First-principles data

## Ra2TaMoO6 in Fm-3m
r2SCAN+U results
V/N: 14.4 Å³ per atom

## β-NaN3
r2SCANh results
V/N: 14.3 Å³ per atom

## Sr2LuRuO6 in P21/c
r2SCAN results
V/N: 13.3 Å³ per atom
measured: volume 13.36 Å³/atom (diffraction)

## NbS4 in C2/m, spin-paired calculation
HSEsol results
V/N: 25.2 Å³ per atom

## CsAu in Fm-3m
r2SCAN results
V/N: 48.1 Å³ per atom
measured: CsAu (Pm-3m): volume 38.71 Å³/atom (diffraction)

## Ca3Al in Fm-3m
r2SCAN results
V/N: 31.2 Å³ per atom

## Fe2MoO4 in Imma
r2SCAN+U results
V/N: 11.7 Å³ per atom

## PbO in Aem2
optB86b-vdW results
V/N: 19.0 Å³ per atom
measured: PbO (P4/nmm): volume 19.64 Å³/atom (2 K, diffraction)

## BaFe2P2 in I4/mmm
r2SCAN results
V/N: 19.3 Å³ per atom
measured: volume 18.35 Å³/atom (diffraction)

## elpasolite Cs2NaYBr6 in Fm-3m
r2SCAN results
V/N: 36.5 Å³ per atom
measured: volume 36.12 Å³/atom (diffraction)

## Sm3Bi2 in I4/mmm
r2SCAN results
V/N: 32.0 Å³ per atom

## KCoN in Pnma
r2SCAN results
V/N: 23.0 Å³ per atom